Computed values

* NaAuS2 (I41/amd): PET-MAD-S 1.6 (machine-learned potential) arithmetic mean of the Voigt and Reuss shear moduli 21.15 GPa, Young's modulus (Voigt–Reuss–Hill average) 55.29 GPa, Poisson's ratio (Voigt–Reuss–Hill average) 0.307, isotropic aggregate VP 3.560 km/s, transverse elastic wave velocity in the polycrystal 1.878 km/s, Debye temperature ΘD from the average sound velocity 231.6 K
* ordered Hg0.5Zn0.5S0.75Te0.25 (P3m1): Stillinger-Weber (force field) arithmetic mean of the Voigt and Reuss shear moduli 25.11 GPa, Young's modulus (Voigt–Reuss–Hill average) 68.60 GPa, c11 127.8 GPa, c12 71.82 GPa, c13 64.99 GPa, c33 112.3 GPa
* TiWAl6 (P4/mmm): PET-MAD-S 1.6 (machine-learned potential) arithmetic mean of the Voigt and Reuss shear moduli 90.12 GPa, Young's modulus (Voigt–Reuss–Hill average) 216.8 GPa, c11 203.5 GPa, c12 122.8 GPa, c13 41.26 GPa, c33 276.9 GPa
* PdTe2 (Pa-3): DFT-PBEsol arithmetic mean of the Voigt and Reuss shear moduli 29.34 GPa, Young's modulus (Voigt–Reuss–Hill average) 79.47 GPa, c11 131.2 GPa, c12 70.57 GPa, c44 28.70 GPa, Poisson's ratio (Voigt–Reuss–Hill average) 0.354
* Li2VAlO4 (P2/m): SevenNet-0 (machine-learned potential) arithmetic mean of the Voigt and Reuss shear moduli 33.95 GPa, Young's modulus (Voigt–Reuss–Hill average) 91.41 GPa
* tetragonal zirconia: DFT-PBEsol arithmetic mean of the Voigt and Reuss shear moduli 76.91 GPa, Young's modulus (Voigt–Reuss–Hill average) 203.4 GPa, c11 372.7 GPa, c12 223.4 GPa, c13 65.43 GPa; vs expt.: Young's modulus 214 GPa (tetragonal, ceramic, unirradiated, near-surface layer, nanoindentation); ZrO2 (monoclinic, P21/c): shear modulus 96.3 GPa (polycrystal, 298 K)
* hexagonal diamond Si (P63/mmc): PET-MAD-S 1.6 (machine-learned potential) arithmetic mean of the Voigt and Reuss shear moduli 55.51 GPa, Young's modulus (Voigt–Reuss–Hill average) 137.4 GPa, c11 166.6 GPa, c12 53.78 GPa, c13 36.82 GPa, c33 197.4 GPa; vs expt.: Si (Fd-3m): shear modulus 65.97 GPa (298 K, quasi-isotropic), Young's modulus 161 GPa (polycrystal, approximate value)
* orthorhombic calcium bromide: PET-OMAD-S (machine-learned potential) arithmetic mean of the Voigt and Reuss shear moduli 10.04 GPa, Young's modulus (Voigt–Reuss–Hill average) 25.87 GPa, Poisson's ratio (Voigt–Reuss–Hill average) 0.288, isotropic aggregate VP 3.120 km/s, transverse elastic wave velocity in the polycrystal 1.703 km/s, Debye temperature ΘD from the average sound velocity 178.2 K
* CoPtFe2 (P2/m): MACE-MPA-0 (machine-learned potential) arithmetic mean of the Voigt and Reuss shear moduli 58.46 GPa, Young's modulus (Voigt–Reuss–Hill average) 159.1 GPa, Poisson's ratio (Voigt–Reuss–Hill average) 0.361, isotropic aggregate VP 4.777 km/s, transverse elastic wave velocity in the polycrystal 2.231 km/s, Debye temperature ΘD from the average sound velocity 318.6 K
* GaAs (gallium arsenide): RPBE arithmetic mean of the Voigt and Reuss shear moduli 40.49 GPa, Young's modulus (Voigt–Reuss–Hill average) 99.31 GPa, c44 50.99 GPa, transverse elastic wave velocity in the polycrystal 2.906 km/s, Debye temperature ΘD from the average sound velocity 327.4 K; vs expt.: shear modulus 46.6 GPa, Young's modulus 119 GPa (single crystal), C44 59.4 GPa (zinc blende), transverse speed of sound 3.35 km/s (300 K), Debye temperature 344 K (0 K)
* AgBiO2 (R-3m): DFT-PBEsol arithmetic mean of the Voigt and Reuss shear moduli 17.42 GPa, Young's modulus (Voigt–Reuss–Hill average) 49.33 GPa, c11 122.1 GPa, c12 62.33 GPa, c13 90.05 GPa
* Cu2FeSiTe4 (Fmm2): SevenNet-0 (machine-learned potential) arithmetic mean of the Voigt and Reuss shear moduli 10.65 GPa, Young's modulus (Voigt–Reuss–Hill average) 29.82 GPa, Poisson's ratio (Voigt–Reuss–Hill average) 0.399, isotropic aggregate VP 3.376 km/s, transverse elastic wave velocity in the polycrystal 1.383 km/s, Debye temperature ΘD from the average sound velocity 155.6 K
* EuZn2PAs (P3m1): MACE-MPA-0 (machine-learned potential) arithmetic mean of the Voigt and Reuss shear moduli 32.44 GPa, Young's modulus (Voigt–Reuss–Hill average) 82.91 GPa, c11 118.1 GPa, c12 38.63 GPa, c13 37.77 GPa, c33 97.94 GPa
* CoNiAl2 (P3m1): EAM (force field) (remark: doubtful: it relaxed to a cell whose proportions differ from the given one's by over 8%) arithmetic mean of the Voigt and Reuss shear moduli 37.56 GPa, Young's modulus (Voigt–Reuss–Hill average) 97.11 GPa, c11 120.6 GPa, c12 57.39 GPa, c13 47.72 GPa, c33 158.1 GPa
* Sc2InN3 (P-3m1): DFT (LDA) arithmetic mean of the Voigt and Reuss shear moduli 130.8 GPa, Young's modulus (Voigt–Reuss–Hill average) 326.4 GPa, c11 424.1 GPa, c12 121.1 GPa, c13 111.3 GPa
* TiCoZn2 (P4/mmm): SevenNet-0 (machine-learned potential) arithmetic mean of the Voigt and Reuss shear moduli 46.34 GPa, Young's modulus (Voigt–Reuss–Hill average) 125.4 GPa, c11 165.6 GPa, c12 127.6 GPa, c13 133.5 GPa, c33 163.6 GPa
* hawleyite (cadmium sulfide): DFT-PBE arithmetic mean of the Voigt and Reuss shear moduli 17.35 GPa, Young's modulus (Voigt–Reuss–Hill average) 47.00 GPa, c11 66.84 GPa, c12 47.38 GPa, c44 25.54 GPa; vs expt.: CdS (hexagonal, P63mc): shear modulus 15 GPa (293 K, polycrystal average from single-crystal data), Young's modulus 42 GPa (polycrystal, 293 K)
* Al2CS (P3m1): PET-OMAD-S (machine-learned potential) arithmetic mean of the Voigt and Reuss shear moduli 60.39 GPa, Young's modulus (Voigt–Reuss–Hill average) 150.2 GPa, c11 218.2 GPa, c12 71.79 GPa, c13 36.38 GPa, c33 169.2 GPa
* GdRu3Si2 (P6/mmm): MACE-MPA-0 (machine-learned potential) arithmetic mean of the Voigt and Reuss shear moduli 61.36 GPa, Young's modulus (Voigt–Reuss–Hill average) 164.7 GPa, c11 244.7 GPa, c12 108.3 GPa, c13 157.8 GPa, c33 236.5 GPa
* PdCuSn8 (C222): MACE-MPA-0 (machine-learned potential) arithmetic mean of the Voigt and Reuss shear moduli 12.29 GPa, Young's modulus (Voigt–Reuss–Hill average) 34.13 GPa
* Sn4Se3S (Pm-3m): DFT-PBE arithmetic mean of the Voigt and Reuss shear moduli 28.74 GPa, Young's modulus (Voigt–Reuss–Hill average) 72.68 GPa, c11 124.4 GPa, c12 14.89 GPa, c44 18.10 GPa, Poisson's ratio (Voigt–Reuss–Hill average) 0.264
* GaP (gallium phosphide): PET-OMat-S+D3(BJ) (machine-learned potential) arithmetic mean of the Voigt and Reuss shear moduli 51.21 GPa, Young's modulus (Voigt–Reuss–Hill average) 127.2 GPa, c11 129.0 GPa, c12 58.59 GPa, c44 65.81 GPa, Poisson's ratio (Voigt–Reuss–Hill average) 0.242; vs expt.: shear modulus 56.5 GPa, Young's modulus 142.9 GPa (zincblende, isotropic polycrystal average), C11 140.5 GPa (cubic), C12 62.53 GPa (single crystal, 300 K), C44 70.5 GPa (cubic, single crystal), Poisson's ratio 0.305 (298 K)
* Al3PSb2 (Imm2): DFT-PBEsol arithmetic mean of the Voigt and Reuss shear moduli 33.11 GPa, Young's modulus (Voigt–Reuss–Hill average) 84.42 GPa, Poisson's ratio (Voigt–Reuss–Hill average) 0.275, empirically estimated Vickers hardness 5.000 GPa, isotropic aggregate VP 5.310 km/s
* RuNiSi2 (P21): DFT-PBE arithmetic mean of the Voigt and Reuss shear moduli 95.02 GPa, Young's modulus (Voigt–Reuss–Hill average) 247.7 GPa, Poisson's ratio (Voigt–Reuss–Hill average) 0.303, isotropic aggregate VP 6.799 km/s, transverse elastic wave velocity in the polycrystal 3.612 km/s, Debye temperature ΘD from the average sound velocity 520.5 K